DFT results

tetragonal ordered Ta<sub>0.5</sub>Nb<sub>0.5</sub>Ru in P4mm, 4 GPa by WC (remark: doubtful: the average over energy may be far from the value at the Fermi level itself, and can even change the other way) -> near-Fermi-level density of states (DOS, window half-width ≈ 0.4 eV) 0.857 states/eV per atom
monoclinic cobalt nickel silicide (CoNiSi<sub>4</sub>) in C2/m by revPBE -> near-Fermi-level density of states (DOS, window half-width ≈ 0.4 eV) 0.197 states/eV per atom
2H-tungsten diselenide, ε_[11-20] = +2%, uniaxial by DFT (LDA) (remark: without LO-TO splitting) -> maximum zone-center phonon frequency (no LO-TO splitting) 308 cm-1 [experiment: unstrained WSe2 (P63/mmc): highest zone-centre phonon = 310 cm⁻¹ (resonant Raman scattering)]
tetragonal zirconium niobium nitride (ZrNbN<sub>2</sub>) in I4<sub>1</sub>/amd, under biaxial strain of +1% in the (001) plane by PET-OMAD-S (machine-learned potential) -> strain energy 4.152 meV/atom, direction-averaged in-plane stress σ<sub>ip</sub> (positive for tension) 5.856 GPa
tetragonal magnesium mercury telluride (Mg<sub>2</sub>HgTe<sub>3</sub>) in I-4m2 by PET-OMat-S (machine-learned potential) -> formation energy -0.63 eV atom⁻¹
orthorhombic intermetallic HfWNi<sub>2</sub> in Pmmm by WC -> near-Fermi-level density of states (DOS, window half-width ≈ 0.2 eV) 0.962 states/eV per atom, average Fermi velocity 3.625 10⁵ m/s
RbTlTe2 in P63/mmc by DFT-PBEsol -> calculated electronic band gap 0.00 eV
orthorhombic SnSi<sub>2</sub>O<sub>6</sub> in C222 by DFT-PBE -> CBM effective mass 0.64 m0
L12 Fe<sub>3</sub>Pt by DFT-PBE -> bulk modulus K 174 GPa
tetragonal cadmium magnesium zinc selenide (CdMgZn<sub>2</sub>Se<sub>4</sub>) in P-42m, +2.4% biaxial strain in (110), no Poisson relaxation by HSE06@PBE -> calculated minimum direct band gap 1.836 eV
CsPbCl<sub>2</sub>Br perovskite in P4/mmm, ε_[100] = -3%, uniaxial by SCAN -> harmonic average of the effective mass of holes over crystal directions 0.166 m0
rhombohedral Ga<sub>2</sub>Al<sub>3</sub>As<sub>4</sub>Bi in R3m by SevenNet-0 (machine-learned potential) -> formation energy -0.33 eV atom⁻¹
FeNiB2 in Imma, +1.5% biaxial strain in the (001) plane by DFT-PBEsol -> mean atomic volume 7.9 Å³ per atom
orthorhombic ordered W<sub>0.75</sub>Mo<sub>0.25</sub>O<sub>3</sub> in Pmm2, +2.25% biaxial strain in (001), no Poisson relaxation by DFT-PBE -> calculated minimum direct band gap 0.315 eV
rhombohedral intermetallic Co<sub>3</sub>Pd in R-3m, under biaxial strain of -1% in the (0001) plane by DFT-PBEsol -> calculated electronic band gap 0.00 eV
hexagonal MnNiGe in P6<sub>3</sub>/mmc, ε_[1-100] = +3%, uniaxial by DFT-r2SCAN -> calculated electronic band gap 0.00 eV
zincblende magnesium selenide by DFT-PBEsol -> ρ<sub>calc</sub> 3.276 g/cc, mean nearest-neighbour (NN) spacing 2.571 angstrom, cell parameter a 5.938 angstrom, average of the 4 shortest interatomic distances from the Mg site 2.571 angstrom [experiment: MgSe (rock salt, Fm-3m): density = 4.21 g/cm³]
trigonal potassium silver oxide (KAg<sub>3</sub>O<sub>2</sub>) in P-3m1 by WC -> calculated electronic band gap 1.24 eV
InAlNSb in P3m1 by DFT-r2SCAN -> near-Fermi-level density of states (DOS, window half-width ≈ 0.2 eV) 0.189 states/eV per atom
rhombohedral titanium tantalum carbide (TiTaC<sub>2</sub>) in R-3m, constrained to the HfTaC<sub>2</sub> lattice by optB88-vdW -> near-Fermi-level density of states (DOS, window half-width ≈ 0.2 eV) 0.337 states/eV per atom, average Fermi velocity 6.158 10⁵ m/s
hexagonal platinum germanide (Pt<sub>2</sub>Ge) in P6<sub>3</sub>/mmc, 15 GPa by DFT-PBE -> mean atomic volume 14.8 Å³ per atom
TiSeS in P3m1 by LDA (VWN) (remark: doubtful) -> near-Fermi-level density of states (DOS, window half-width ≈ 0.2 eV) 0.248 states/eV per atom
trigonal In<sub>2</sub>SSe<sub>2</sub> in P-3m1, under biaxial strain of +2% in the (0001) plane by r²SCAN+D3(BJ) -> calculated minimum direct band gap 0.991 eV
CaCl2-type calcium bromide by DFT-HSE06 -> calculated electronic band gap 5.82 eV